In the lab, Mn3Ga (I4/mmm) shows an ordered moment of 3 μB (powder, for Mn, neutron diffraction). Calculations on cubic Mn3Ga (space group Fm-3m, No. 225) with DFT (PBEsol) (remark: not the ground state) yield a mean carrier speed at the Fermi energy of 1.522 10⁵ m/s, a DOS spin polarization near E_F of 28.46 % and a max. atomic spin moment m_s of 1.177 Bohr magnetons.